Calculated properties

trigonal dilithium hexafluorozirconate was studied in CHGNet 0.3.0 (machine-learned potential), where its volume equals 11.7 Å³/atom. In experiments on it, the volume is 11.09 Å³/atom (diffraction).
A two-dimensional crystal of tin(II) selenide (biaxial in-plane strain ε = +0.75%) was studied in MACE-MPA-0 (machine-learned potential), where its lowest optical phonon at the zone centre (negative if imaginary) equals 42.83 cm⁻¹.
α-quartz silicon dioxide in P3$_{2}$21, trigonal (-2.4% [0001] uniaxial strain) was studied in PBE, where its volume equals 13.2 Å³/atom. Experiment gives unstrained SiO2 (P3221) a volume of 12.56 Å³/atom (diffraction).
Within PBE, tetragonal ordered In$_{0.25}$Ga$_{0.75}$Sb in I$\bar{4}$2m, tetragonal (atomic ordering with I$\bar{4}$2m symmetry) (remark: doubtful: it includes the strain energy of another functional's geometry) is found to have an energy relative to the P-4m2 order of -1.642 meV/atom.
Within PBEsol, monoclinic ordered Cs$_{0.5}$K$_{0.5}$GeBr$_{3}$ in Pm, monoclinic (-1% [100] uniaxial strain) (remark: doubtful) is found to have a hole mass (harmonic mean over directions) of 1.925 m_e.
Within r²SCAN, orthorhombic TiWO$_{4}$ in Cmmm, orthorhombic ((010) plane strained biaxially by +2%) is found to have a volume of 11.1 Å³/atom.
Within LDA, orthorhombic HfSn$_{2}$SiO$_{8}$ in Cmm2, orthorhombic is found to have an electron effective mass of 0.32 m_e.
Within PBEsol, rhombohedral FeMo$_{6}$Se$_{8}$ in R$\bar{3}$, rhombohedral is found to have a density of states within about 0.4 eV of the Fermi level of 0.612 states/eV per atom, a spin polarisation near the Fermi level of -17.28 % and a largest spin moment on one atom of 2.993 μB.
Within WC, cubic aluminium phosphide ((111) plane strained biaxially by +1.6%) is found to have a hole mass (harmonic mean over directions) of 0.338 m_e.
cubic ordered CdSe$_{0.75}$S$_{0.25}$ in Pm$\bar{3}$m, cubic was studied in PBEsol (remark: doubtful), where its density of states within about 0.2 eV of the Fermi level equals 0.158 states/eV per atom.
Ge2SiC in Cm was studied in PBEsol, where its density of states within about 0.2 eV of the Fermi level equals 0.086 states/eV per atom.
A two-dimensional crystal of ScSbSeTe$_{2}$ was studied in PBE, where its calculated band gap equals 0.29 eV.